Calculated properties

With LAK, we obtain for cubic strontium zirconium trioxide (under 5 GPa) (remark: doubtful) an orientationally averaged effective hole mass (harmonic average) of 1.280 m_e.

With PBE+D3(BJ), we obtain for NbWS2Se2 (space group P-6m2, hexagonal) (+3% strain applied along the [11-20] axis) a volume of 19.5 Å^3/atom.

With MACE-MPA-0 (machine-learned potential), we obtain for MgZr2TiBi2 (space group Immm, orthorhombic) (+2% biaxial (001) strain at constant perpendicular cell length) (remark: doubtful: it relaxed to a cell whose proportions differ from the given one's by over 8%) a strain-induced change in total energy of 9.879 meV atom⁻¹ and a mean in-plane stress (negative in compression) of 3.270 GPa.

Calculations on lithium hydride (space group P6_3/mmc, hexagonal) with PBEsol (remark: doubtful) yield a mean nearest-neighbour distance of 1.865 Å, a lattice parameter a of 3.230 Å, a cell length c of 4.037 Å and an avg. NN distance at the Li site (4 neighbors) of 1.903 Å.

Calculations on Sn2GeSiO8 (space group P2/m, monoclinic) ((001) biaxial strain, ε = -3%) with GW (G₀W₀@PBE) yield a calculated minimum direct energy gap of 3.879 eV.

With PBE, we obtain for 3C-aluminium nitride a calculated minimum direct energy gap of 3.987 eV. Experiment gives AlN (F-43m) a smallest direct gap of 5.93 eV (film, spectroscopic ellipsometry).

Calculations on ZrMoS4 (space group P-6m2) with r2SCAN+rVV10 (remark: doubtful) yield a density of states N(E) averaged over approximately E_F ± 0.2 eV of 0.149 states/eV per atom.

Calculations on CaMg4Zr (space group P-6m2, hexagonal) with PBEsol yield a density of states N(E) averaged over approximately E_F ± 0.4 eV of 0.987 states/eV per atom.

Calculations on wurtzite aluminium antimonide ((0001) biaxial strain, ε = +2.25%) with optB88-vdW yield a volume of 31.3 Å^3/atom. When unstrained AlSb (F-43m) is measured, the volume is 28.86 Å³/atom (diffraction).

Calculations on molybdenum monoarsenide (space group I4_1md, tetragonal) with PBEsol yield a volume of 15.9 Å^3/atom.

Calculations on Al2NP (space group P3m1) with r²SCAN yield a density of states N(E) averaged over approximately E_F ± 0.4 eV of 0.119 states/eV per atom.

Calculations on Al4P3As (space group Pm, monoclinic) with r²SCAN yield an E_form of -0.71 eV/atom.

Calculations on Ga3AlN4 (space group P3m1, trigonal) (under +2.4% shear between [0001] and [1-100]) with PBE0@PBE yield a calculated E_gap of 4.12 eV. Measurements on Al0.25Ga0.75N (alloy, amorphous) find an optical gap of 4.1 eV (film, from transmission cutoff near 300 nm, UV-visible transmission).

Calculations on InAu7O4 (space group C2/m, monoclinic) with PBE yield an E_form of -0.05 eV/atom.

With r2SCAN+rVV10, we obtain for alpha-TiNBr (space group Pmmn) (+1.5% biaxial strain in the (001) plane) a min. optical phonon freq. at Γ (imag. as negative) of 73.77 cm-1.

Calculations on CsCl-type rubidium iodide (space group Pm-3m, cubic) with GW (G₀W₀@PBEsol) yield a calculated minimum direct energy gap of 5.761 eV. Experimentally, RbI (rocksalt, Fm-3m) has a band gap of 6.1 eV.

With revPBE, we obtain for lanthanum iron oxide (space group R-3c, rhombohedral) (input structure in space group R3c) a density of states N(E) averaged over approximately E_F ± 0.2 eV of 0.510 states/eV per atom, a spin polarization near E_F of -64.43 % and a largest single-site spin moment (m_max) of 2.644 μB. In experiments on LaFeO3 (Pnma), the ordered moment is 4.6 μB (for Fe).

With PET-MAD-S 1.6 (machine-learned potential), we obtain for InAl3N4 (space group Pm, monoclinic) a volume of 11.6 Å^3/atom.

With Stillinger-Weber (force field), we obtain for Cd2SSe (space group P-4m2) (+1% uniaxial strain along [100]) a strain-induced change in total energy of 0.735 meV atom⁻¹ and a σ (uniaxial, tension positive) of 0.886 GPa.

Calculations on AgLiO (space group P4/mmm) with PBE yield a volume of 12.3 Å^3/atom.

Calculations on TaZrTi2N4 (space group C2/m, monoclinic) with SevenNet-l3i5 (machine-learned potential) yield an E_form of -1.55 eV/atom.

Calculations on AgCu5Sn2 (space group Pmm2, orthorhombic) with r²SCAN yield a density of states N(E) averaged over approximately E_F ± 0.2 eV of 0.236 states/eV per atom.

Calculations on TiV4Si3 (space group I4/mcm, tetragonal) ((001) biaxial strain, ε = +2.4%) with PBEsol yield a calculated E_gap of 0.00 eV.

Calculations on GeSnO3 (space group I4/m, tetragonal) (under 0.5 GPa) with PBE yield an average electron effective mass of 1.06 m_e.

With PBE+D3(BJ), we obtain for Zn3Bi2S2Cl8 (space group C2/m, monoclinic) ((001) biaxial strain, ε = -1%) a volume of 23.4 Å^3/atom.

Calculations on Ba3Y2O6 (space group I4/mmm) with MACE-MPA-0 (machine-learned potential) yield a C44 of 27.26 GPa, a ν_VRH of 0.359, a polycrystalline longitudinal sound velocity of 4.647 km s⁻¹, a v_t (polycrystal) of 2.176 km s⁻¹ and a Debye characteristic temperature from elastic data of 271.5 K.

Calculations on Ca2LaRuO6 (space group R-3, rhombohedral) with r²SCAN yield an E_form of -2.67 eV/atom.

Calculations on Ti2NbVN4 (space group C2/m, monoclinic) with MACE-MPA-0 (machine-learned potential) yield a volume of 9.6 Å^3/atom.

Calculations on Pd3In (space group Pm-3m, cubic) with PBEsol yield a volume of 15.6 Å^3/atom.

With rev-vdW-DF2, we obtain for Ge2As2Te5 (space group P-3m1, trigonal) ((0001) biaxial strain, ε = -1%) an out-of-plane strain ε_⊥ for the (0001) orientation of 1.218 %.

Calculations on Hf2SiN4 (space group R3m) with PBE yield a volume of 11.6 Å^3/atom.

With PBE, we obtain for chromium diantimonide (space group Fdd2, orthorhombic) a lattice parameter a of 12.05 Å, a length of lattice vector b of 13.83 Å, a cell length c of 6.641 Å, a density ρ of 7.097 g/cm³ and a mean nearest-neighbour distance of 2.699 Å. Experimentally, CrSb2 (loellingite, Pnnm) has a density of 7.24 g/cm³.